Simulation summary

cubic NiAuIn (F-43m, #216) by optB88-vdW -> cell volume per atom 18.4 Å^3/atom
tetragonal In<sub>4</sub>AlPSb<sub>4</sub> (I-4m2, #119) by DFT-HSE06 -> conduction-band effective mass 0.04 mₑ
Hf3PtAl3Si2 (P-62m) by DFT-PBEsol (remark: without LO-TO splitting) -> highest optical phonon frequency at Γ 362 cm⁻¹
ScAg (Cmcm) by PET-OMAD-S (machine-learned potential) -> lowest Γ-point phonon frequency excluding acoustic modes (imaginary reported as negative) 92.66 cm⁻¹
HfPd3Au2 (Cmmm) by DFT-r2SCAN -> electronic DOS in a window of about ±0.2 eV centered on the Fermi energy 0.312 states/eV per atom
monoclinic Fe<sub>2</sub>CoB<sub>2</sub> (P2/m, #10) by MGGAC -> net spin moment 1.39 μB per atom
tetragonal RbNaMg<sub>2</sub>As<sub>2</sub> (P4mm, #99) by SG4 (remark: doubtful) -> reciprocal of the direction-averaged inverse hole effective mass 0.582 mₑ
trigonal CaCd<sub>2</sub>Sb<sub>2</sub> (P-3m1, #164), under 2 GPa pressure by DFT-r2SCAN (remark: doubtful) -> static relative permittivity 21.0
trigonal SrCoO<sub>6</sub>Br (P312, #149), uniaxial strain ∥ [0001]: -0.5% by DFT-HSE06 -> theoretical smallest valence-to-conduction band gap at the same k-point 3.128 eV
Hf2TeSe (Pc) by DFT-HSE06 -> theoretical electronic band gap 0.00 eV
orthorhombic copper metasilicate (Pmma, #51), (001)-plane biaxial strain: -1% by rVV10 (remark: not the ground state) -> maximum local spin moment 0.664 μ_B, E<sub>strain</sub> 1.245 meV/atom, average of the two in-plane principal stresses (tension taken as positive) -1.704 GPa
Pb4CGe3 (P-4m2), -3% biaxial strain in the (001) plane by DFT-r2SCAN -> electronic DOS in a window of about ±0.2 eV centered on the Fermi energy 0.208 states/eV per atom, E<sub>strain</sub> 11.03 meV/atom, average of the two in-plane principal stresses (tension taken as positive) -2.140 GPa
trigonal Mo<sub>3</sub>SnS<sub>7</sub>Te (P3m1, #156), uniaxial strain ∥ [1-100]: +0.5% by r2SCAN+D3(BJ) -> theoretical electronic band gap 0.00 eV
cubic Ba<sub>2</sub>AlSbO<sub>6</sub> (Fm-3m, #225) by DFT-r2SCAN -> conduction-band effective mass 0.28 mₑ
Pt3O8 (R-3) by DFT-PBEsol -> electronic DOS in a window of about ±0.4 eV centered on the Fermi energy 0.633 states/eV per atom, G<sub>VRH</sub> 92.64 GPa, isotropic Young's modulus in the Voigt–Reuss–Hill (VRH) scheme 227.6 GPa, second-order elastic constant C<sub>11</sub> 241.6 GPa, second-order elastic constant C<sub>12</sub> 76.68 GPa, second-order elastic constant C<sub>13</sub> 83.83 GPa
Ruddlesden-Popper Ba<sub>2</sub>ZrO<sub>4</sub> by PET-OMAD-S (machine-learned potential) -> cell volume per atom 16.6 Å^3/atom [experimental value: volume = 17.16 Å³/atom (diffraction)]
rhombohedral Ti<sub>2</sub>GeN (R-3m, #166) by LDA (VWN) -> electronic DOS in a window of about ±0.2 eV centered on the Fermi energy 0.647 states/eV per atom, mean Fermi speed 3.934 10⁵ m/s
AgGaSeTe (I212121) by PET-OMat-S (machine-learned potential) -> mean phonon thermal conductivity κ<sub>ph</sub> at a temperature of 300 K 0.746 W/m-K, mean κ<sub>lat</sub> of the monoisotopic crystal at T = 300 K 0.750 W/m-K
cubic ZrAuIn (F-43m, #216) by DFT-r2SCAN -> cell volume per atom 22.6 Å^3/atom
rhombohedral PbSnTe<sub>2</sub> (R3m, #160), uniaxial strain ∥ [1-100]: +1.2% by DFT-HSE06 -> theoretical electronic band gap 0.71 eV
NbVW2 (Fm-3m) by DFT-PBEsol -> cell volume per atom 15.4 Å^3/atom
monoclinic LaYTa<sub>2</sub>O<sub>8</sub> (P2, #3), (001)-plane biaxial strain: +1.2% by DFT-PBEsol -> cell volume per atom 13.0 Å^3/atom
orthorhombic Ti<sub>2</sub>Ga<sub>3</sub>N<sub>5</sub> (Imm2, #44), in the Sc<sub>2</sub>Ga<sub>3</sub>N<sub>5</sub> lattice by DFT-PBEsol -> lowest Γ-point phonon frequency excluding acoustic modes (imaginary reported as negative) 111.5 cm⁻¹
trigonal Ga<sub>3</sub>AsSb<sub>2</sub> (P3m1, #156) by DFT-PBEsol -> theoretical electronic band gap 0.00 eV
orthorhombic Zn<sub>2</sub>ScNO<sub>2</sub> (Cmc2<sub>1</sub>, #36) by DFT-HSE06 -> theoretical smallest valence-to-conduction band gap at the same k-point 3.520 eV
tetragonal Hf<sub>2</sub>NbBi (P4/mmm, #123) by DFT-HSE06 -> electronic DOS in a window of about ±0.2 eV centered on the Fermi energy 0.495 states/eV per atom, mean Fermi speed 5.309 10⁵ m/s, G<sub>VRH</sub> 66.79 GPa, isotropic Young's modulus in the Voigt–Reuss–Hill (VRH) scheme 170.3 GPa, second-order elastic constant C<sub>11</sub> 205.8 GPa, second-order elastic constant C<sub>12</sub> 97.94 GPa
rhombohedral YGaSe<sub>3</sub> (R3m, #160) by rev-vdW-DF2 -> ρ<sub>calc</sub> 4.991 g cm⁻³, ⟨d<sub>NN</sub>⟩ 2.554 Å, lattice parameter a 4.015 Å, lattice parameter c 28.29 Å, ⟨d<sub>NN</sub>⟩ (Ga site, 4-fold coordination) 2.488 Å
trigonal Pt<sub>3</sub>Ag<sub>2</sub>Cu (P-3m1, #164) by EAM (force field) -> compression modulus 183 GPa
NiGeF6 (R-3) by DFT-PBEsol (remark: doubtful) -> theoretical electronic band gap 1.32 eV
monoclinic TiSn<sub>2</sub>S<sub>2</sub>Se<sub>4</sub> (C2/m, #12) by r2SCAN+D3(BJ) -> cell volume per atom 24.0 Å^3/atom
monoclinic MgB<sub>2</sub>Se<sub>2</sub>S<sub>2</sub> (Cm, #8) by DFT-PBEsol -> conduction-band effective mass 0.54 mₑ
tetragonal Hf<sub>3</sub>Pt<sub>3</sub>Ge<sub>2</sub>C (I-4m2, #119) by PET-OMAD-S (machine-learned potential) -> lowest Γ-point phonon frequency excluding acoustic modes (imaginary reported as negative) 31.78 cm⁻¹